DFT results

crystal, symmetry, system, theory, result, lab value
tetragonal Fe2LuSi2, No. 139, -, HSE06, min. optical phonon freq. at Γ (imag. as negative) 112.8 1/cm, -
tetragonal TiSc2SiC, No. 123, -, PBEsol, average DOS within approximately ±0.2 eV of the Fermi level 0.636 states/eV per atom; Voigt–Reuss–Hill shear modulus 95.16 GPa; polycrystalline Young's modulus (Hill) 229.9 GPa; elastic stiffness coefficient c11 288.6 GPa; elastic stiffness coefficient c12 31.62 GPa; elastic stiffness coefficient c13 54.66 GPa, -
cubic NiTaSi, No. 216, external pressure of 20 GPa, AM05, average DOS within approximately ±0.2 eV of the Fermi level 0.678 states/eV per atom; ⟨v_F⟩ 4.121 10⁵ m/s, -
tetragonal Mg4BeS5, No. 119, -, r2SCAN, heat of formation -1.53 eV per atom, -
L12 trinickel aluminide, -, "+2% strain along [001], no Poisson relaxation", PBEsol, min. optical phonon freq. at Γ (imag. as negative) 203.9 1/cm, -
molybdenum (Mo), -, -, WC, average volume per atom 15.5 Å3/atom, volume 15.58 Å³/atom (diffraction)
rhombohedral MnCaF6, No. 148, [0001] axis strained uniaxially by -1.5%, HSE06, average volume per atom 15.7 Å3/atom, -
TiSn2Se6, C2/m, -2.4% uniaxial strain along [010], r²SCAN+rVV10, average DOS within approximately ±0.2 eV of the Fermi level 0.158 states/eV per atom, -